DFT results

We ran r²SCAN+D3(BJ) on HfSn2Se6 (space group R-3) and found that its unit-cell parameter a is 6.610 Å, its c lattice constant is 18.81 Å, its density is 6.227 g/cm^3, its average nearest-neighbor distance is 2.700 Å and its mean Sn–neighbor distance (6 nearest neighbors) is 2.708 Å.

We ran r²SCAN on KO2Tl (space group R3m) and found that its unit-cell parameter a is 3.424 Å, its c lattice constant is 18.81 Å, its density is 7.187 g/cm^3 and its average nearest-neighbor distance is 2.418 Å.

We ran r²SCAN on BrFOSn2 (space group Cmme) and found that its unit-cell parameter a is 5.683 Å, its b is 12.61 Å, its c lattice constant is 5.717 Å, its density is 5.712 g/cm^3, its average nearest-neighbor distance is 2.487 Å and its mean Br–neighbor distance (6 nearest neighbors) is 3.346 Å.

We ran HSE on CaCd2Te5Zn2 (space group R3m) (-1.5% [0001] uniaxial strain) and found that its unit-cell parameter a is 4.573 Å, its c lattice constant is 56.50 Å, its density is 5.032 g/cm^3, its average nearest-neighbor distance is 2.749 Å, its smallest first-neighbour distance of calcium is 2.964 Å and its longest center-to-vertex distance in the Ca coordination polyhedron is 3.083 Å.

When WC-type NV is calculated with r²SCAN, the unit-cell parameter a is 2.732 Å, the c lattice constant is 2.638 Å, the density is 6.326 g/cm^3, the average nearest-neighbor distance is 2.056 Å and the mean V–neighbor distance (6 nearest neighbors) is 2.056 Å. When NV (cubic, Fm-3m) is measured, the density is 6.11 g/cm³.

We ran r²SCAN on beta-BMn (+2% equibiaxial strain in (100)) and found that its unit-cell parameter a is 5.397 Å, its b is 3.016 Å, its c lattice constant is 4.189 Å, its density is 6.405 g/cm^3, its average nearest-neighbor distance is 1.998 Å and its smallest first-neighbour distance of manganese is 2.174 Å. In the lab, BMn (Pnma) shows a = 5.58, b = 2.98, c = 4.15 Å (room-temperature XRD, on the paper's own axes). In the lab, unstrained BMn (FeB type, Pnma) shows a density of 6.45 g/cm³ (directly measured, not X-ray, direct density measurement).

When AlCu2ScSe4 (space group I-42m) (+0.5% equibiaxial strain in (001)) is calculated with r²SCAN, the unit-cell parameter a is 5.789 Å, the c lattice constant is 10.94 Å, the density is 4.666 g/cm^3, the average nearest-neighbor distance is 2.432 Å, the smallest first-neighbour distance of scandium is 2.591 Å and the longest center-to-vertex distance in the Sc coordination polyhedron is 2.591 Å.

When Cd2InKSe4 (space group I-42m) (+1% equibiaxial strain in (001)) is calculated with r²SCAN, the unit-cell parameter a is 6.969 Å, the c lattice constant is 10.07 Å, the density is 4.719 g/cm^3, the average nearest-neighbor distance is 2.681 Å, the smallest first-neighbour distance of indium is 2.577 Å and the longest center-to-vertex distance in the In coordination polyhedron is 2.577 Å.

We ran r²SCAN on Sr2Cr3As2O2 (space group I-4m2) and found that its unit-cell parameter a is 4.052 Å, its c lattice constant is 18.59 Å, its density is 5.581 g/cm^3, its average nearest-neighbor distance is 2.383 Å, its smallest first-neighbour distance of chromium is 2.026 Å and its longest center-to-vertex distance in the Cr coordination polyhedron is 2.540 Å.

When Ba3GaPd3Si2Zn3 (space group Cm) is calculated with GGA-PBEsol, the unit-cell parameter a is 7.513 Å, the b is 13.01 Å, the c lattice constant is 6.206 Å, the density is 6.304 g/cm^3, the average nearest-neighbor distance is 2.683 Å and the lattice angle β of the conventional cell is 113.8 °.

When GaHf4N2Zn (space group P-6m2) is calculated with GGA-PBEsol, the unit-cell parameter a is 3.195 Å, the c lattice constant is 13.73 Å, the density is 12.00 g/cm^3 and the average nearest-neighbor distance is 2.382 Å.

When Cs2LiIrBr6 (space group P-3m1) is calculated with r²SCAN, the unit-cell parameter a is 7.576 Å, the c lattice constant is 6.432 Å, the density is 4.906 g/cm^3 and the average nearest-neighbor distance is 2.789 Å.

When CoNdSi3 (space group I4mm) is calculated with GGA-PBEsol, the unit-cell parameter a is 4.043 Å, the c lattice constant is 9.541 Å, the density is 6.121 g/cm^3 and the average nearest-neighbor distance is 2.372 Å.

When Ta4WCr (space group P4/mmm) is calculated with r²SCAN, the unit-cell parameter a is 3.189 Å, the c lattice constant is 9.775 Å, the density is 16.03 g/cm^3 and the average nearest-neighbor distance is 2.732 Å.

We ran r²SCAN on Ba2In3Mg (space group Cm) and found that its unit-cell parameter a is 12.29 Å, its b is 5.234 Å, its c lattice constant is 8.632 Å, its density is 5.384 g/cm^3, its average nearest-neighbor distance is 3.210 Å and its lattice angle β of the conventional cell is 134.4 °.

When Ag3NiPd (space group P2/m) (pressurized to 16 GPa) is calculated with GGA-PBEsol, the unit-cell parameter a is 4.672 Å, the b is 2.701 Å, the c lattice constant is 10.99 Å, the density is 11.82 g/cm^3, the average nearest-neighbor distance is 2.619 Å and the smallest first-neighbour distance of silver is 2.569 Å.

When Be2Mg2STe3 (space group P-4m2) is calculated with HSE, the unit-cell parameter a is 4.067 Å, the c lattice constant is 12.13 Å, the density is 3.985 g/cm^3 and the average nearest-neighbor distance is 2.493 Å.

When BiIn4Sb3 (space group I4mm) (pressurized to 1 GPa) is calculated with r²SCAN, the unit-cell parameter a is 6.800 Å, the c lattice constant is 10.16 Å, the density is 7.308 g/cm^3, the average nearest-neighbor distance is 2.989 Å, the smallest first-neighbour distance of antimony is 2.978 Å and the longest center-to-vertex distance in the Sb coordination polyhedron is 2.986 Å.

We ran r²SCAN on Mg4ZnO5 (space group I4/mmm) (-1.2% biaxial strain in the (001) plane) and found that its unit-cell parameter a is 2.944 Å, its c lattice constant is 21.25 Å, its density is 4.375 g/cm^3, its average nearest-neighbor distance is 2.082 Å, its smallest first-neighbour distance of oxygen is 2.082 Å and its longest center-to-vertex distance in the O coordination polyhedron is 2.159 Å.

When Cs2AuCl (space group Cmcm) (-1.2% biaxial strain in the (001) plane) is calculated with HSE, the unit-cell parameter a is 4.969 Å, the b is 27.19 Å, the c lattice constant is 5.101 Å, the density is 4.802 g/cm^3, the average nearest-neighbor distance is 3.352 Å and the smallest first-neighbour distance of cesium is 3.413 Å.

We ran r²SCAN on MgCdSSe (space group Pmc21) and found that its unit-cell parameter a is 4.200 Å, its b is 7.227 Å, its c lattice constant is 6.776 Å, its density is 4.001 g/cm^3 and its average nearest-neighbor distance is 2.505 Å.

We ran HSE on F3Mo (space group R-3c) (remark: not the ground state) and found that its unit-cell parameter a is 5.371 Å, its c lattice constant is 14.26 Å, its density is 4.277 g/cm^3 and its average nearest-neighbor distance is 2.052 Å. When F3Mo (R-3c) is measured, a = 5.208, c = 14.409 Å (VF3 type) and the density is 4.64 g/cm³ (VF3 type, rhombohedral, powder, directly observed density, not X-ray).

We ran GGA-PBEsol on AgF6Ti (space group P-1) and found that its unit-cell parameter a is 5.174 Å, its b is 5.375 Å, its c lattice constant is 5.513 Å, its density is 3.846 g/cm^3 and its average nearest-neighbor distance is 1.897 Å. Experimentally, it has a = 5.16, b = 5.161, c = 5.675 Å (powder, on the paper's own axes).

We ran r²SCAN on CsH2Rb (space group R3m) and found that its unit-cell parameter a is 4.260 Å, its c lattice constant is 22.34 Å, its density is 3.127 g/cm^3 and its average nearest-neighbor distance is 3.046 Å.